Calculated properties

## W3Pt (space group Pm-3m)
EAM (force field) results
V/N: 17 Å³ per atom

## trigonal Se (space group P3221), -2.25% uniaxial strain along [11-20]
LDA results
remark: doubtful: it relaxed to a cell whose proportions differ from the given one's by over 8%
V/N: 23 Å³ per atom
expt.: unstrained Se (P3221): volume = 27.10 Å³/atom (diffraction)

## Ba3ZrRuSnO9 (space group Amm2)
PBE results
V/N: 14 Å³ per atom

## Mg4SnN4 (space group P-43m)
PBEsol results
V/N: 13 Å³ per atom

## CsRbPtCl6 (space group F-43m), at 8 GPa
r2SCAN results
V/N: 23 Å³ per atom

## TiSe (space group P63/mmc), -2.4% biaxial strain in the (0001) plane
rev-vdW-DF2 results
V/N: 16 Å³ per atom
expt.: unstrained TiSe (P63/mmc): volume = 17.06 Å³/atom (diffraction)

## LaLuAl2O6 (space group R32), +2.4% biaxial strain in the (0001) plane
PBE results
V/N: 11 Å³ per atom

## SnS2 (space group Fd-3m)
PBE+D3(BJ) results
V/N: 23 Å³ per atom

## ordered GeSe0.5Te0.5 (space group R-3m), at 1.5 GPa
PBE results
V/N: 24 Å³ per atom

## EuCu5Ni4Sn4 (space group I4/mcm)
PBE+U results
V/N: 16 Å³ per atom

## CoTiF6 (space group Fm-3m), -3% biaxial strain in the (001) plane
r2SCAN results
remark: not the ground state
V/N: 14 Å³ per atom

## rock-salt VC (space group Fm-3m), -0.8% biaxial strain in the (001) plane
PBEsol results
V/N: 9 Å³ per atom
expt.: unstrained VC (Fm-3m): volume = 9.14 Å³/atom (diffraction)